cubic Na₆Zn₃(AsO₄)₄ (I4̄3d, cubic)
functional: HSE06
theoretical band-gap energy: 5.00 eV

cubic RhAgHgSn (F4̄3m, cubic)
functional: HSE06
theoretical band-gap energy: 0.00 eV

tetragonal CaZr₂N₃ (I4/mmm, tetragonal)
functional: PBEsol
formation enthalpy: -1.67 eV atom⁻¹

cinnabar cadmium telluride
functional: HSE06+D3
atomic volume: 29.6 Å³/atom
measured: CdTe (F-43m): volume 34.01 Å³/atom (diffraction)

monoclinic Ca₂Ag₂Bi₂Ge₂(OH)₂Se₇ (P2₁/m, monoclinic)
functional: r²SCAN+rVV10
ρ_calc: 6.13 g/cm3
cohesive energy of the solid: 3.70 eV atom⁻¹

orthorhombic Co₄GeB (Pnma, orthorhombic), non-spin-polarized
functional: r2SCAN
atomic volume: 9.9 Å³/atom

CaLu2ZrS6 (C2/m)
functional: r2SCAN
formation enthalpy: -2.20 eV atom⁻¹

triclinic CaHf₆WO₁₆ (P1, triclinic), non-spin-polarized
functional: r2SCAN
ρ_calc: 9.02 g/cm3
cohesive energy of the solid: 7.42 eV atom⁻¹